{"formula": "B6 Sb1", "sg": "R-3m, #166", "xc": "DFT-PBEsol", "cell volume per atom [Å3/atom]": 10.2}
{"formula": "B1 Cr3 Dy3", "sg": "Fdd2, #43", "xc": "DFT-PBE", "a [Å]": 13.64, "unit-cell edge length b [Å]": 13.81, "unit-cell parameter c [Å]": 11.13}
{"formula": "In8 S1 Se1 Te6", "sg": "Cmm2, #35", "case": "uniaxially strained by +3% along [001]", "xc": "PBE0", "computed Eg (direct) [eV]": 1.221}
{"formula": "Pt3 Si4 W1", "sg": "Pm, #6", "xc": "PET-OMAD-S (machine-learned potential)", "modulus of rigidity (Hill average) [GPa]": 68.95, "modulus of elasticity (Hill average) [GPa]": 184.7, "ν_VRH": 0.339, "longitudinal acoustic velocity (polycrystalline average) [km/s]": 4.792, "aggregate shear-wave velocity VS [km/s]": 2.364, "Debye temperature from elastic constants [K]": 321.6}
{"formula": "Cr1 Mo2 N3", "sg": "P-3m1, #164", "case": "lattice parameters set to WMo₂N₃ values", "xc": "DFT-PBEsol", "remark": "doubtful", "D(E) averaged from about 0.4 eV below to about 0.4 eV above EF [states/eV per atom]": 0.682}
{"formula": "3R-molybdenum(IV) telluride", "sg": "R3m, #160", "xc": "optB88-vdW", "remark": "without LO-TO splitting", "highest phonon wavenumber at q = 0 (without LO–TO splitting) [1/cm]": 270, "experimental value": "MoTe2 (P63/mmc): highest zone-centre phonon 290 cm⁻¹ (micro-Raman)"}
{"formula": "IrSi (iridium monosilicide)", "sg": "Pm-3m, #221", "xc": "DFT-PBEsol", "cell volume per atom [Å3/atom]": 13.2, "experimental value": "IrSi (Pnma): volume 13.99 Å³/atom (diffraction)"}
{"formula": "Hf3 O8 Si1", "sg": "Immm, #71", "case": "uniaxially strained by +0.8% along [010]", "xc": "DFT-PBE", "cell volume per atom [Å3/atom]": 11.6}
{"formula": "rock-salt CaS", "sg": "Fm-3m", "case": "at 6 GPa", "xc": "DFT-r2SCAN", "cell volume per atom [Å3/atom]": 21.4, "experimental value": "CaS (Fm-3m) at ambient pressure: volume 23.03 Å³/atom (diffraction)"}
{"formula": "Al1 La1 O6 Pb1 Ti1", "sg": "F-43m, #216", "xc": "DFT-r2SCAN", "heat of formation [eV/atom]": -3.05}
{"formula": "Cd1 Hg1 S1 Se1", "sg": "Pmm2, #25", "xc": "DFT-r2SCAN", "heat of formation [eV/atom]": -0.51}
{"formula": "Co2 Ni1 Pt1", "sg": "I4/mmm, #139", "xc": "PET-OMat-S (machine-learned potential)", "cell volume per atom [Å3/atom]": 12.2}
{"formula": "As2 Ga5 In2 Sb5", "sg": "Cm, #8", "case": "under biaxial strain of +1% in the (100) plane", "xc": "DFT-PBEsol", "E(ε) − E(0) [meV/atom]": 1.662, "mean biaxial stress (tension positive) [GPa]": 0.998}
{"formula": "stannite-type Cu₂HgSnSe₄", "xc": "DFT-PBEsol", "melting temperature [K]": 696.8, "experimental value": "melting point 708 °C (tetragonal, congruent)"}
{"formula": "Mn2 Te3 Zn1", "sg": "P-3m1, #164", "case": "uniaxially strained by -0.5% along [0001]", "xc": "DFT (LDA)", "D(E) averaged from about 0.2 eV below to about 0.2 eV above EF [states/eV per atom]": 0.697, "spin polarization near EF [%]": -33.45, "maximum local spin moment [Bohr magnetons]": 3.413, "E(ε) − E(0) [meV/atom]": 0.102, "tension-positive uniaxial stress [GPa]": -0.303}
{"formula": "Ag1 Bi1 Cl1 P1", "case": "ultrathin sheet, biaxially strained in plane by +1%", "xc": "DFT-PBEsol", "remark": "doubtful: the gap is so narrow that the bands may be crossed or inverted", "computed band gap [eV]": 0.06}
{"formula": "As1 N1 Pb3", "sg": "Pnma, #62", "xc": "PET-OMat-S (machine-learned potential)", "remark": "doubtful: it relaxed to a cell whose proportions differ from the given one's by over 8%", "wavenumber of the lowest-lying optical phonon at the Brillouin zone centre (negative if imaginary) [1/cm]": -174.4}
{"formula": "ordered NiSi₀.₁₂₅Ge₀.₈₇₅", "sg": "Pm, #6", "case": "under biaxial strain of +2.4% in the (001) plane", "xc": "SevenNet-0 (machine-learned potential)", "E(ε) − E(0) [meV/atom]": 5.689, "mean biaxial stress (tension positive) [GPa]": 2.882}
{"formula": "face-centered cubic nickel", "xc": "DFT-PBE", "net magnetic moment μ [Bohr magnetons per atom]": 0.64, "experimental value": "saturation moment per atom 0.6 μB (bulk)"}
{"formula": "ordered Ga₀.₅Al₀.₅N", "sg": "P3m1, #156", "xc": "DFT-PBE", "heat of formation [eV/atom]": -0.93}
{"formula": "HgZn3S3Se", "sg": "P3m1", "xc": "DFT-HSE06", "computed Eg (direct) [eV]": 1.794}
{"formula": "Pb1 Sn1", "sg": "Fm-3m, #225", "xc": "r2SCAN+rVV10", "B0 [GPa]": 49}
{"formula": "Ge2 N3 Na1", "sg": "Cmc2₁, #36", "case": "uniaxially strained by -0.75% along [010]", "xc": "HSE06@PBE", "computed band gap [eV]": 3.64}
{"formula": "GeSi3O8", "sg": "Pmmm", "case": "-0.5% uniaxial strain along [001]", "xc": "CHGNet 0.3.0+D3(BJ) (machine-learned potential)", "E(ε) − E(0) [meV/atom]": 0.302, "tension-positive uniaxial stress [GPa]": -2.313}